{"formula": "Na3Sn2ClF6", "sg": "No. 167", "xc": "DFT-r2SCAN", "remark": "without LO-TO splitting", "top zone-centre optical mode [cm⁻¹]": 505}
{"formula": "KNiH9C2O10", "sg": "No. 2", "xc": "r2SCAN+U", "remark": "has imaginary modes; without LO-TO splitting", "top zone-centre optical mode [cm⁻¹]": 3531}
{"formula": "MgZnPdO4", "sg": "No. 74", "xc": "DFT-r2SCAN", "remark": "without LO-TO splitting", "top zone-centre optical mode [cm⁻¹]": 661}
{"formula": "thortveitite-type In2Ge2O7", "sg": "C2/m", "xc": "DFT-r2SCAN", "remark": "has imaginary modes; without LO-TO splitting", "top zone-centre optical mode [cm⁻¹]": 1020}
{"formula": "SmSF", "sg": "No. 129", "xc": "DFT-r2SCAN", "remark": "without LO-TO splitting", "top zone-centre optical mode [cm⁻¹]": 360}
{"formula": "Al2TeS2", "sg": "No. 109", "xc": "r2SCAN+rVV10", "remark": "without LO-TO splitting", "top zone-centre optical mode [cm⁻¹]": 483}
{"formula": "ZnB2C8N8", "sg": "No. 164", "xc": "r2SCAN+rVV10", "remark": "without LO-TO splitting", "top zone-centre optical mode [cm⁻¹]": 2345}
{"formula": "Mn2Ti3O8", "sg": "C2/m", "xc": "r2SCAN+U", "remark": "without LO-TO splitting", "top zone-centre optical mode [cm⁻¹]": 691}
{"formula": "Cs2Mn(SO4)2·6H2O", "sg": "P21/c", "xc": "r2SCAN+U", "remark": "without LO-TO splitting", "top zone-centre optical mode [cm⁻¹]": 3487}
{"formula": "Sm3CuSnS7", "sg": "No. 173", "xc": "DFT-r2SCAN", "remark": "without LO-TO splitting", "top zone-centre optical mode [cm⁻¹]": 384}
{"formula": "SrCr(AsO4)2", "sg": "No. 12", "xc": "r2SCAN+U", "remark": "has imaginary modes; without LO-TO splitting", "top zone-centre optical mode [cm⁻¹]": 919}
{"formula": "AgSb2O6", "sg": "No. 12", "xc": "PBEsol+U", "remark": "without LO-TO splitting", "top zone-centre optical mode [cm⁻¹]": 637}
{"formula": "MgHfF6", "sg": "No. 225", "xc": "DFT-r2SCAN", "remark": "has imaginary modes; without LO-TO splitting", "top zone-centre optical mode [cm⁻¹]": 668}
{"formula": "Li4P2O8·4H2O", "sg": "No. 14", "xc": "DFT-r2SCAN", "remark": "has imaginary modes; without LO-TO splitting", "top zone-centre optical mode [cm⁻¹]": 3699}
{"formula": "LiAsF6·H2O", "sg": "No. 74", "xc": "DFT-r2SCAN", "remark": "without LO-TO splitting", "top zone-centre optical mode [cm⁻¹]": 3738}
{"formula": "LiNbO3-type FeScO3", "xc": "r2SCAN+U", "remark": "without LO-TO splitting", "top zone-centre optical mode [cm⁻¹]": 649}
{"formula": "GaS", "sg": "No. 160", "xc": "r2SCAN+rVV10", "remark": "without LO-TO splitting", "top zone-centre optical mode [cm⁻¹]": 366, "experimental value": "GaS (3-layer polytype, R3m): highest zone-centre phonon 358.7 cm⁻¹ (nanostructure, Raman)"}
{"formula": "Mg2C3", "sg": "Pnnm", "xc": "DFT-r2SCAN", "remark": "without LO-TO splitting", "top zone-centre optical mode [cm⁻¹]": 1753}
{"formula": "Ba2NdCu2NbO8", "sg": "P4/mmm", "xc": "DFT-r2SCAN", "remark": "has imaginary modes; without LO-TO splitting", "top zone-centre optical mode [cm⁻¹]": 665}
{"formula": "BaSrAuN", "sg": "No. 63", "xc": "r2SCAN+rVV10", "remark": "without LO-TO splitting", "top zone-centre optical mode [cm⁻¹]": 393}
{"formula": "CsMgBr3", "sg": "P63/mmc", "xc": "r2SCAN+rVV10", "remark": "without LO-TO splitting", "top zone-centre optical mode [cm⁻¹]": 336}
{"formula": "HgGeSe", "sg": "Pmn21", "xc": "r2SCAN+rVV10", "remark": "without LO-TO splitting", "top zone-centre optical mode [cm⁻¹]": 223}
{"formula": "Sr3Ca3As4P2", "sg": "P-62m", "xc": "r2SCAN+rVV10", "remark": "without LO-TO splitting", "top zone-centre optical mode [cm⁻¹]": 356}
{"formula": "CuFeP2O7", "sg": "No. 1", "xc": "PBEsol+U", "remark": "without LO-TO splitting", "top zone-centre optical mode [cm⁻¹]": 1080}
{"formula": "Ba3Mn2NbO9", "sg": "C2/m", "xc": "r2SCAN+U", "remark": "has imaginary modes; without LO-TO splitting", "top zone-centre optical mode [cm⁻¹]": 761}
{"formula": "K2TiF6", "sg": "No. 186", "xc": "DFT-r2SCAN", "remark": "without LO-TO splitting", "top zone-centre optical mode [cm⁻¹]": 661, "experimental value": "K2TiF6 (trigonal, P-3m1): highest zone-centre phonon 614 cm⁻¹ (powder, Raman and INS)"}
{"formula": "SnSi(PO4)2", "sg": "No. 12", "xc": "DFT-r2SCAN", "remark": "has imaginary modes; without LO-TO splitting", "top zone-centre optical mode [cm⁻¹]": 1210}
{"formula": "C14H16N14Zn", "sg": "No. 12", "xc": "r2SCAN+rVV10", "remark": "without LO-TO splitting", "top zone-centre optical mode [cm⁻¹]": 3273}
{"formula": "CaAgF5", "sg": "P-1", "xc": "DFT-r2SCAN", "remark": "has imaginary modes; without LO-TO splitting", "top zone-centre optical mode [cm⁻¹]": 599}
{"formula": "Gd3CuSiS7", "sg": "No. 173", "xc": "DFT-r2SCAN", "remark": "without LO-TO splitting", "top zone-centre optical mode [cm⁻¹]": 558}
{"formula": "KTmS2", "sg": "R-3m", "xc": "DFT-r2SCAN", "remark": "without LO-TO splitting", "top zone-centre optical mode [cm⁻¹]": 284}
{"formula": "RbCd(CO3)F", "sg": "No. 187", "xc": "DFT-r2SCAN", "remark": "has imaginary modes; without LO-TO splitting", "top zone-centre optical mode [cm⁻¹]": 1471, "experimental value": "highest zone-centre phonon 1442 cm⁻¹ (powder, FTIR absorption in KBr)"}